Calculated properties

| compound | symmetry | functional | remark | result | experiment |
|---|---|---|---|---|---|
| monoclinic Zr3Fe4As4 | #6 | DFT-r2SCAN | - | log moment slope with log volume 0.96; hydrostatic bulk modulus 117 GPa | - |
| tetragonal La3Ni2As2N3 | #139 | DFT-r2SCAN | - | quadrupole coupling size (As) 103 MHz; highest NQR line (As) 51.5 MHz | - |
| monoclinic Lu(IO3)F2 | #5 | DFT-r2SCAN | - | electrons per atom (filled shells, O 2p) 4.9; band centre from the valence band top (filled shells, O 2p) -2.34 eV; electrons per atom (filled shells, F 2p) 5.6; band centre from the valence band top (filled shells, F 2p) -2.90 eV | - |
| tetragonal Hf2Zr3Zn | #123 | DFT-r2SCAN | - | mean Bader basin volume (Hf) 23.7 Å³; mean Bader basin volume (Zr) 19.8 Å³; mean Bader basin volume (Zn) 21.0 Å³ | - |
| hexagonal Hf2TiAl3 | #194 | DFT-r2SCAN | - | field gradient Vzz (Hf) 9.56 ×10²¹ V/m²; field gradient's asymmetry (Hf) 0.00; quadrupole coupling size (Hf) 779 MHz; highest NQR line (Hf) 167 MHz; field gradient Vzz (Ti) 3.48 ×10²¹ V/m²; field gradient's asymmetry (Ti) 0.00 | - |
| rhombohedral LaY2Cu2Al7 | #166 | DFT-r2SCAN | metallic, and in good metals electrons carry most of the heat | electronic thermal conductivity by Wiedemann Franz at 300 K 31 W/(m K); bulk over shear modulus 1.34; longitudinal sound speed 6.28 km/s; transverse sound speed 3.84 km/s; mean sound speed 4.24 km/s; Debye temperature 475 K; minimum lattice thermal conductivity 1.1 W/(m K) | - |
| cubic Ca3Fe4Ga4 | #217 | r²SCAN + SOC | - | orbital moments (spins along a, Fe) 0.047 μB | - |
| orthorhombic RbSrTiF6 | #74 | r²SCAN+U | - | volume 17.1 Å³/atom | - |
| tetragonal ScTaIr6 | #123 | DFT-r2SCAN | - | wavelength (dip in reflectance) 690 nm; reflectance (dip in reflectance) 48 % | - |
| tetragonal Zr5Ag | #123 | DFT-r2SCAN | - | colour CIELAB (L*) 81; colour CIELAB (a*) 2; colour CIELAB (b*) 5; colour CIELAB (C*) 5 | - |
| Sr3Ni2Cu2As4 | P-3m1 | DFT-r2SCAN | - | plasma frequency 2.89 eV; rms Fermi velocity 4.36 ×10⁵ m/s; resistivity times mean free path 27.5 ×10⁻¹⁶ Ω m²; lowest plasma frequency 0.20 eV; highest plasma frequency 3.54 eV; resistivity times mean free path along best axis 18.4 ×10⁻¹⁶ Ω m² | - |
| defect chalcopyrite CdAl2Se4 | #82 | GW (G₀W₀@r²SCAN) | - | theoretical band gap 3.71 eV | band gap 3.08 eV (13 K, optical energy gap) |
| Sr3InAs3 | Pnma | r²SCAN+rVV10 | - | elastic constant (C11) 64.4 GPa; elastic constant (C12) 29.9 GPa; elastic constant (C13) 26.0 GPa; elastic constant (C22) 93.8 GPa; elastic constant (C23) 26.4 GPa; elastic constant (C33) 64.3 GPa | - |
| orthorhombic ordered Hg0.25Zn0.75O | #31 | DFT-r2SCAN | - | distance to the next valence band 0.00 eV | - |
| orthorhombic GdScO3 | #74 | DFT-r2SCAN | - | elastic constant (C44) 81.5 GPa; elastic constant (C55) 53.8 GPa; elastic constant (C66) 79.1 GPa | - |
| monoclinic Y3FeSi3 | #12 | DFT-r2SCAN | - | electrons per atom (filled shells, Y 4d) 2.2; band centre from the Fermi level (filled shells, Y 4d) -2.10 eV; electrons per atom (filled shells, Fe 3d) 6.8; band centre from the Fermi level (filled shells, Fe 3d) -2.38 eV; electrons per atom (filled shells, Si 3p) 3.1; band centre from the Fermi level (filled shells, Si 3p) -2.76 eV | - |
| monoclinic Sb2AsSe | #8 | r²SCAN+rVV10 | - | shear modulus 15.0 GPa; Young's modulus 40.1 GPa; Poisson ratio 0.34; density 6.33 g/cm³; hydrostatic bulk modulus 39.6 GPa; universal anisotropy index 5.7 | - |
| (NH4)2Ni(SO4)2·6H2O | P21/c | r²SCAN+U+rVV10 | - | theoretical least direct gap 5.48 eV | - |
| CrB2O6 | Ibam | DFT-r2SCAN | - | electron density of states mass 7.0 m_e; effective density of conduction states at 300 K 4.7e+20 per cm³; distance to the next conduction band 0.01 eV; hole mass 3.6 m_e; hole density of states mass 6.9 m_e; effective density of valence states at 300 K 4.6e+20 per cm³ | - |
| tetragonal Sc2MoPt9 | #123 | DFT-r2SCAN | - | largest spin moment within a sphere 0.74 μB | - |
| orthorhombic YFe2CmO6 | #26 | r²SCAN+U | - | sizes of spin moments (with spin-orbit coupling, Fe) 3.92 μB; sizes of spin moments (with spin-orbit coupling, Cm) 6.17 μB | - |
| tetragonal Sr2CaGa2 | #127 | DFT-r2SCAN | - | net moment 0.05 μB/atom | - |
| orthorhombic Au2SnBi | #59 | r²SCAN+rVV10 | - | colour CIELAB (L*) 89; colour CIELAB (a*) -1; colour CIELAB (b*) 7; colour CIELAB (C*) 7 | - |
| monoclinic Sb4O6I | #12 | r²SCAN+rVV10 | - | electrons per atom (filled shells, I 5p) 5.2; band centre from the Fermi level (filled shells, I 5p) -1.80 eV | - |